Simulation summary

Task: estimate the GGA-PBEsol result for Li₂PbS₃ (Imm2, No. 44) (in the unit cell of Li₂SnS₃) (remark: doubtful).
Answer: static permittivity 10

Q: What does r²SCAN give for AgHfPO₅ (C2/c, No. 15)?
A: The static permittivity is 16.

Task: estimate the r²SCAN result for Ca₂PtO₄ (Cmmm, No. 65).
Answer: static permittivity 9

Task: estimate the r²SCAN result for MgTa2O6 (P42/mnm) (-3% biaxial strain in the (001) plane).
Answer: static permittivity 30
Measurements on unstrained MgTa2O6 (P42/mnm) find a static permittivity of 28 (powder, microwave dielectric measurement).

Q: What does GGA-PBEsol give for Bi₂GeO₅ (Cmc2₁, No. 36) ((100)-plane biaxial strain: +0.75%)?
A: The static permittivity is 31.

Q: What does GGA-PBEsol give for Ba₂ZnH₆ (P3̄m1, No. 164) ((0001)-plane biaxial strain: -1.2%)?
A: The static permittivity is 15.

Task: estimate the r2SCAN+D3(BJ) result for Ruddlesden–Popper Sr₃Ti₂O₇.
Answer: static permittivity 95
Experimentally, it has a static permittivity of 57.9 (Ruddlesden-Popper n=2, ceramic, 300 K, dielectric measurement).

Q: What does GGA-PBEsol give for CsNaMg₂Sb₂ (P4mm, No. 99) (remark: doubtful)?
A: The static permittivity is 14.

Q: What does r²SCAN give for GaNbO₄ (C2/m, No. 12)?
A: The static permittivity is 15.

Q: What does r²SCAN give for Nb₂MoO₈ (P1, No. 1) ((001)-plane biaxial strain: +2.4%)?
A: The static permittivity is 18.

Task: estimate the r2SCAN+D3(BJ)-ATM result for Ba₂ZnO₂Br₂ (C2/m, No. 12) (in the unit cell of Sr₂ZnO₂Br₂).
Answer: static permittivity 9

Task: estimate the GGA-PBEsol result for Lu3CuO6 (P-1) (remark: doubtful).
Answer: static permittivity 18

Q: What does r²SCAN give for Na2AcYTe4 (P2/m)?
A: The static permittivity is 15.

Q: What does GGA-PBEsol give for Cs2PbCl2At2 (I4/mmm) (+2% uniaxial strain along [110], other dimensions held)?
A: The static permittivity is 13.

Q: What does GGA-PBEsol give for K₂Li₂TiSe₄ (C222, No. 21) (under +1.5% shear between [100] and [001])?
A: The static permittivity is 12.

Task: estimate the r²SCAN result for InPS3Se (P1) (-1.5% uniaxial strain along [001]).
Answer: static permittivity 9

Q: What does GGA-PBEsol give for Be₂Zn₃S₃Se₂ (R3m, No. 160)?
A: The static permittivity is 9.

Task: estimate the r²SCAN result for Ba₂GaTaO₆ (Fm3̄m, No. 225).
Answer: static permittivity 28

Task: estimate the GGA-PBEsol result for K₂H₂SSe (Pm, No. 6).
Answer: static permittivity 7

Q: What does GGA-PBEsol give for MgSnF₆ (Fm3̄m, No. 225) (8 GPa)?
A: The static permittivity is 5.

Q: What does GGA-PBEsol give for LuFCl₂ (C2/c, No. 15) (8 GPa)?
A: The static permittivity is 9.

Q: What does GGA-PBEsol give for Al₄CO₄ (Cmc2₁, No. 36) (uniaxial strain ε = +1% along [010])?
A: The static permittivity is 6.

Q: What does GGA-PBEsol give for MgSnBr₆ (R3̄, No. 148) ((0001)-plane biaxial strain: -1.5%) (remark: doubtful)?
A: The static permittivity is 12.

Task: estimate the GGA-PBEsol result for BeCd₄Se₅ (I4̄, No. 82) (2 GPa) (remark: doubtful).
Answer: static permittivity 10

Q: What does GGA-PBEsol give for CdPbF₆ (R3̄, No. 148) (in the unit cell of ZnPbF₆)?
A: The static permittivity is 8.

Task: estimate the GGA-PBEsol result for Zn₄As₂IBr (I4̄, No. 82) ((100)-plane biaxial strain: +1.6%) (remark: doubtful).
Answer: static permittivity 15

Task: estimate the r²SCAN result for BeCd₂ZnS₄ (R3m, No. 160) (uniaxial strain ε = -1.2% along [112̄0]).
Answer: static permittivity 9

Task: estimate the GGA-PBEsol result for Sn3GeO8 (P-4m2) (+2% biaxial strain in the (110) plane) (remark: doubtful).
Answer: static permittivity 16

Q: What does r2SCAN+D3(BJ) give for KGaGeSe₂S₂ (C2, No. 5)?
A: The static permittivity is 8.

Q: What does r²SCAN give for Cs₂AgRhCl₆ (P3̄m1, No. 164)?
A: The static permittivity is 6.

Q: What does GGA-PBEsol give for K3GeSe3 (C2/m) (-3.6% biaxial strain in the (010) plane)?
A: The static permittivity is 9.

Task: estimate the GGA-PBEsol result for NaPtPO₄ (I4/mcm, No. 140).
Answer: static permittivity 8